Computed values

rigid-ion Morse (force field) gives the zirconium titanium oxide ZrTiO4 [No. 65] (under uniaxial strain of +1.5% in the [001] direction) a cell volume per atom of 12 Å3/atom.
AM05 predicts that rhombohedral Bi [R-3m] (-1.5% uniaxial strain along [1-100]) (remark: doubtful) has a N(E) within ~0.2 eV of E_F of 0.080 states/eV per atom.
LDA gives Si3Ge5 [No. 8] (+1.5% (001) biaxial strain, out-of-plane dimension fixed) an energy relative to the unstrained structure of 5.768 meV/atom and a mean in-plane stress σ_∥ (positive = tensile) of 2.852 GPa.
GFN1-xTB (tight binding) predicts that wurtzite GaAs [P63mc] has a G_Hill of 29.79 GPa, an E_VRH of 75.82 GPa, an energy relative to zinc blende of 4.24 meV/atom, a Poisson's ratio (Hill) of 0.273, a Vickers hardness H_V from an empirical formula of 4.498 GPa and a longitudinal sound velocity v_l (polycrystalline) of 4.372 km s⁻¹. In the lab, GaAs (F-43m) shows a shear modulus of 46.6 GPa, a Young's modulus of 118 GPa, a Knoop hardness of 7.35 GPa (Knoop microindentation) and a longitudinal speed of sound of 5150 m/s, or 5.15 km/s. In the lab, GaAs (sphalerite, F-43m) shows a Poisson's ratio of 0.29.
r2SCAN predicts that the barium strontium manganese oxide BaSr2Mn6O12 [No. 143] has a maximum local spin moment of 3.860 μ_B.
MACE-MPA-0 (machine-learned potential) predicts that intermetallic Ag9In2Sn [No. 10] has a cell volume per atom of 19 Å3/atom.
r2SCAN gives the yttrium scandium nitride YSc2N3 [No. 63] a bulk modulus B of 157 GPa.
PBE+U predicts that the barium yttrium manganese oxide BaY2Mn2O7 [No. 139] has a cell length a of 3.938 angstrom and a c-axis lattice parameter of 19.99 angstrom.